Calculated properties

Ba2LaO6Ru (R-3, #148), +0.75% biaxial strain in the (0001) plane | DFT (PBEsol) (remark: not the ground state) | largest local spin magnetic moment μ$_{spin}$: 1.668 μ_B | strain energy: 1.010 meV/atom | mean in-plane stress σ$_∥$ (positive = tensile): 1.411 GPa; vs measured: unstrained Ba2LaO6Ru (P-1): ordered moment 1.96 μB (powder, for Ru, neutron diffraction)
LiOsF$_6$ (R-3) | r2SCAN+SOC | largest local spin magnetic moment μ$_{spin}$: 2.209 μ_B | max. abs. orbital moment on a single atom: 0.110 μ_B